1. cubic Mg₂Sn: HSEsol volume per atom 25.3 Å^3/atom [expt.: volume 25.80 Å³/atom (diffraction)]
2. NaCl-type PrAs: LAK volume per atom 29.4 Å^3/atom [expt.: volume 26.96 Å³/atom (diffraction)]